Computed values

BePdS2 (P-4m2) / DFT (r2SCAN) / V/N: 17 Å³ per atom
SrI2 (strontium iodide) (Pnma) / rev-vdW-DF2 / V/N: 42 Å³ per atom; vs measured: volume 42.38 Å³/atom (diffraction)